First-principles data

* orthorhombic MoW3Te8 (space group Pmm2): MACE-MPA-0+D3(BJ) (machine-learned potential) formation energy -0.14 eV per atom
* GdPt2AgZn2 (space group Imm2): PET-OMat-S (machine-learned potential) bulk modulus 113 GPa
* TiCu (space group P-6m2): EAM (force field) (remark: doubtful: it relaxed to a cell whose proportions differ from the given one's by over 8%) volume 15.1 Å³ per atom [observed: TiCu (P4/mmm): volume 14.08 Å³/atom (diffraction)]
* trigonal B3AlN2As2 (space group P3m1), at the lattice parameters of B3AlN2P2: rSCAN density of states within about 0.2 eV of the Fermi level 0.015 states/eV per atom
* trigonal AlGaIn2O4 (space group P-31m), (0001) in-plane biaxial strain of -1.5%: PET-OMAD-S (machine-learned potential) volume 11.9 Å³ per atom
* monoclinic CoFe2Mn (space group C2/m), -3.6% strain applied along the [100] axis: LDA (VWN) density of states within about 0.2 eV of the Fermi level 1.217 states/eV per atom, spin polarisation near the Fermi level 27.38 %, largest spin moment on one atom 2.332 μB
* monoclinic VO2 (space group P21/c): GGA-PBE bulk modulus 211 GPa [observed: bulk modulus 194 GPa (monoclinic M1, single crystal, 300 K, single-crystal XRD equation of state)]
* rhombohedral Sc2SnTe4 (space group R-3m): SevenNet-0 (machine-learned potential) (remark: doubtful: it includes the strain energy of another functional's geometry) formation energy -0.96 eV per atom
* rhombohedral TaAu3Se3S (space group R3m): GGA-PBE density 7.604 g/cm³, mean distance to the nearest neighbour 2.473 Å, lattice constant a 8.540 Å, lattice constant c 10.79 Å, mean distance from the Ta site to its 4 nearest neighbours 2.476 Å
* tetragonal SnHfPb2O6 (space group P4/mmm): r²SCAN mean electron effective mass 0.30 electron masses
* monoclinic GeSn5N8 (space group Pm), sheared by +1.5% between the [001] and [010] axes: PET-OMat-S (machine-learned potential) energy relative to the unstrained cell -0.220 meV/atom, shear stress 0.402 GPa
* trigonal Hf2WSiO8 (space group P3m1), pressurized to 4 GPa: MACE-MPA-0 (machine-learned potential) volume 24.9 Å³ per atom
* orthorhombic NbHfSrBaO6 (space group Pmmm): GGA-PBE formation energy -3.06 eV per atom
* hexagonal Cd5CaO6 (space group P-62m): revTPSS (remark: doubtful: the gap is so narrow that the bands may be crossed or inverted) calculated smallest direct gap 0.616 eV
* trigonal In8Te3Se3S2 (space group P3m1), +2.4% strain applied along the [1-100] axis: optB88-vdW volume 33.2 Å³ per atom
* Zr3AlN (space group Cmcm): optB88-vdW (remark: doubtful: it includes the strain energy of another functional's geometry) formation energy -1.16 eV per atom
* MoSTe, two-dimensional structure, strained +3% along both in-plane axes: HSE06@PBE (remark: doubtful) electron affinity 3.29 eV
* cubic Pt (space group Fm-3m): GGA-PBEsol density of states within about 0.2 eV of the Fermi level 1.890 states/eV per atom, mean Fermi velocity 4.143 10⁵ m/s
* α-Zr (space group P63/mmc): GGA-PBE resistivity times mean free path, ρλ (in the basal plane) 16.11 10⁻¹⁶ Ω m², resistivity times mean free path, ρλ (along c) 10.30 10⁻¹⁶ Ω m², Poisson's ratio (Hill average) 0.339, longitudinal speed of sound in a polycrystal 4.636 km/s, transverse speed of sound in a polycrystal 2.290 km/s, elastic Debye temperature 268.1 K [observed: Poisson's ratio 0.35 (298 K, grade 702, commercial purity), longitudinal speed of sound 4650 m/s (hexagonal, 298 K), transverse speed of sound 2.361 km/s (polycrystal, ultrasonic interferometry), Debye temperature 291 K (calorimetric, low-temperature limit)]
* tetragonal ZnMg4O5 (space group I4/mmm): LDA calculated band gap 2.62 eV
* monoclinic WZnSr2O6 (space group P21/c), -1.5% strain applied along the [010] axis: GGA-PBEsol volume 12.4 Å³ per atom [observed: unstrained WZnSr2O6 (P21/c): volume 12.52 Å³/atom (diffraction)]
* tetragonal BaTe3 (space group P-421m), +2.4% strain applied along the [100] axis: GGA-PBEsol volume 33.6 Å³ per atom
* hexagonal WTiO2 (space group P-6): r2SCAN+rVV10 (remark: doubtful: it includes the strain energy of another functional's geometry) formation energy -1.60 eV per atom
* BaZrPb2Se7 (space group Imma): GGA-PBEsol density 5.946 g/cm³, mean distance to the nearest neighbour 2.819 Å, lattice constant a 8.707 Å, lattice constant b 9.594 Å, lattice constant c 15.99 Å, mean distance from the Se site to its first shell of neighbours 2.803 Å
* ZrPtSi4 (space group Amm2): RPBE calculated band gap 0.00 eV
* cubic In4AsN3 (space group P-43m), +2.25% strain applied along the [111] axis: GGA-PBE (remark: without LO-TO splitting) highest zone-center phonon frequency 448 cm⁻¹
* CrTe2, two-dimensional structure, -1.6% uniaxial strain along the shortest lattice vector: LDA work function 5.28 eV
* sphalerite-type CdTe: PET-OMat-S+D3(BJ) (machine-learned potential) volume 34.7 Å³ per atom [observed: volume 34.01 Å³/atom (diffraction)]
* monoclinic AgW3Ta (space group Cm), pressurized to 2.5 GPa: GGA-PBEsol volume 16.0 Å³ per atom
* ZrSi3O8 (space group P3m1): HSE06@PBE calculated band gap 6.17 eV
* monoclinic Ga3InO6 (space group Cm), pressurized to 6 GPa: LDA (remark: doubtful) hole mass (harmonic mean over directions) 0.856 m_e
* monoclinic Cu3Ni2 (space group C2/m): GGA-PBE (remark: doubtful) density of states within about 0.2 eV of the Fermi level 0.716 states/eV per atom